Simulation summary

## ordered GaTe0.25Se0.75 (#164), P-3m1 order with 17% unlike pairs
PET-OMAD-S+D3(BJ) (machine-learned potential) results
V/N: 24.2 Å³/atom

## BaHfTi2O7 (Imma), at 16 GPa
r²SCAN+rVV10 results
V/N: 11.3 Å³/atom

## ε-InSe (P-6m2), -3% biaxial strain in the (0001) plane
LDA results
V/N: 27.2 Å³/atom

## CoCu (#65), at 6 GPa
PBEsol results
V/N: 10.7 Å³/atom

## ordered Ca0.5Sr0.5SnO3 (#123), at 4 GPa
PBEsol results
V/N: 12.9 Å³/atom

## LaLuAl2O6 (#44)
PBE results
V/N: 10.7 Å³/atom

## rock-salt SnAs (Fm-3m)
PET-OMat-S (machine-learned potential) results
V/N: 24.3 Å³/atom

## beta-GaS (P63/mmc)
vdW-DF-C09 results
V/N: 21.6 Å³/atom
measured: volume 21.57 Å³/atom (diffraction)

## Nd2MnGe2P (#58)
PBE results
V/N: 21.2 Å³/atom

## AuInAl (#216)
PBEsol results
V/N: 20.6 Å³/atom

## YPbSbI2 (P-6m2)
rVV10 results
V/N: 50.7 Å³/atom

## MgZnO2 (C2/m), at 7.5 GPa
PBEsol results
V/N: 9.2 Å³/atom

## CuCoPtNi (Pmmm), +0.75% biaxial strain in the (100) plane
LDA results
V/N: 11.6 Å³/atom

## HfSi2C3 (P3m1)
PBEsol results
V/N: 12.7 Å³/atom

## MnO (#131)
PET-OMat-S (machine-learned potential) results
remark: not the ground state
V/N: 14.0 Å³/atom
measured: MnO (Fm-3m): volume 11.02 Å³/atom (diffraction)

## ordered KTa0.5Nb0.5O3 (#99)
LDA results
V/N: 12.6 Å³/atom

## ZrW2TaSi4 (#6)
AM05 results
V/N: 15.0 Å³/atom

## GaB5N4P2 (#8), at 1 GPa
GFN1-xTB (tight binding) results
V/N: 12.0 Å³/atom

## SnCo3O4 (#156)
PET-OMat-S (machine-learned potential) results
V/N: 13.7 Å³/atom

## AlP (#187)
PBEsol results
V/N: 16.4 Å³/atom

## Ta4MnS8 (#194)
MACE-MPA-0 (machine-learned potential) results
remark: not the ground state
V/N: 18.4 Å³/atom

## ordered MoS0.75Se0.75Te0.5 (#6)
PBE+D3(BJ) results
V/N: 19.8 Å³/atom

## AlBNP (#156), -1% biaxial strain in the (0001) plane
r²SCAN results
V/N: 11.3 Å³/atom

## Ga2B2N3Sb (#25)
LDA results
V/N: 14.4 Å³/atom